Simulation summary

At the DFT-r2SCAN level, the point defect O_N (site 1 of 6) in W5TaN6 (P3m1, no. 156) (16.7% O) shows a cell parameter a of 2.910 angstrom, a unit-cell parameter c of 19.51 angstrom, an average bond length at the dopant site (4 nearest neighbors) of 2.140 angstrom and a relative change in volume per atom of -0.309 %.
According to DFT-r2SCAN, B19 IrW has a cell parameter a of 4.460 angstrom, a b of 2.774 angstrom, a unit-cell parameter c of 4.834 angstrom, a D_calc of 20.88 g/cm3, an average nearest-neighbor distance of 2.725 angstrom and a shortest interatomic distance of 2.725 angstrom. As measured, it has a = 4.452, b = 2.76, c = 4.811 Å (on the paper's own axes).
According to DFT-PBE, the point defect Cl_Te (next to 2 Bi and 1 Sb) in a sheet of BiSbTe3 (1 in 12) has a cell parameter a of 4.342 angstrom, a b of 7.741 angstrom, a separation of the outermost nuclei along the surface normal of 7.418 angstrom, an average bond length at the dopant site (3 nearest neighbors) of 2.995 angstrom and a relative variation of the area per atom of 1.618 %.
According to DFT-PBEsol, the point defect Zr_Ti (next to 2 Au, 4 Cu and 8 Ti) in CuAuTi2 (P4mm, no. 99) (25% Zr) has a cell parameter a of 3.244 angstrom, a unit-cell parameter c of 6.038 angstrom, an average bond length at the dopant site (14 nearest neighbors) of 2.955 angstrom and a relative change in volume per atom of 5.054 %.
According to DFT-PBEsol, the point defect Sb_As in AlGaNAs (P3m1, no. 156) (1 in 9) has a cell parameter a of 3.580 angstrom, a unit-cell parameter c of 6.037 angstrom, an average bond length at the dopant site (4 nearest neighbors) of 2.541 angstrom and a relative change in volume per atom of 1.609 %.
At the DFT-PBEsol level, the point defect F_O (next to 2 Ge and 1 Si) in GeSiO4 (Cmmm, no. 65) (1 in 16) shows a cell parameter a of 6.189 angstrom, a b of 6.178 angstrom, a unit-cell parameter c of 2.809 angstrom, an average bond length at the dopant site (3 nearest neighbors) of 2.008 angstrom and a relative change in volume per atom of 3.865 %.
At the PBE+D3(BJ) level, VMoS4 (P-6m2, no. 187) shows a cell parameter a of 3.145 angstrom and a unit-cell parameter c of 11.81 angstrom.
At the DFT-r2SCAN level, GaAlAsSb (P3m1) shows a cell parameter a of 4.163 angstrom, a unit-cell parameter c of 6.880 angstrom, a D_calc of 4.718 g/cm3, an average nearest-neighbor distance of 2.514 angstrom and a shortest interatomic distance of 2.472 angstrom.
At the DFT-PBE level, La2AgCuSb4 (P-4m2) shows a cell parameter a of 4.411 angstrom and a unit-cell parameter c of 10.74 angstrom.
At the DFT-PBE level, a (100) film of Co5Fe2 (about 8 Å thick ({310} on the underlying cubic axes)) shows a cell parameter a of 3.532 angstrom, a b of 5.638 angstrom, an average nearest-neighbor distance of 2.417 angstrom and a separation of the outermost nuclei along the surface normal of 6.940 angstrom.
At the DFT-r2SCAN level, MoW3Si8 (P2/m, no. 10) shows a cell parameter a of 4.516 angstrom, a b of 4.543 angstrom and a unit-cell parameter c of 7.851 angstrom.
According to r2SCAN+rVV10, the point defect P_Se (site 4 of 4) in Hf3WSe8 (Pmm2, no. 25) (1 in 16) has a cell parameter a of 3.566 angstrom, a b of 12.69 angstrom, a unit-cell parameter c of 6.245 angstrom, an average bond length at the dopant site (3 nearest neighbors) of 2.523 angstrom and a relative change in volume per atom of -1.534 %.